Calculated properties

Within HSE06+D3, C$_6$H$_{12}$Te$_2$ (space group P$\bar{1}$, no. 2) (on the lattice of C6H12Se2) is found to have a calculated VBM–CBM gap of 1.71 eV. Within PBEsol+DMFT, GaNi$_2$Y (space group P6$_3$/mmc, no. 194) (-4.5% biaxial strain in the (0001) plane) is found to have a calculated VBM–CBM gap of 0.00 eV. HfZr6In (space group Amm2) was studied in N12, where its calculated VBM–CBM gap equals 0.00 eV. Experiment gives LiGaS2 (orthorhombic Pna21) a band gap of 4.15 eV (single crystal, optical absorption). Within HSE, LiGaS$_2$ (lithium thiogallate) (space group I$\bar{4}$2d, no. 122) is found to have a calculated VBM–CBM gap of 4.25 eV.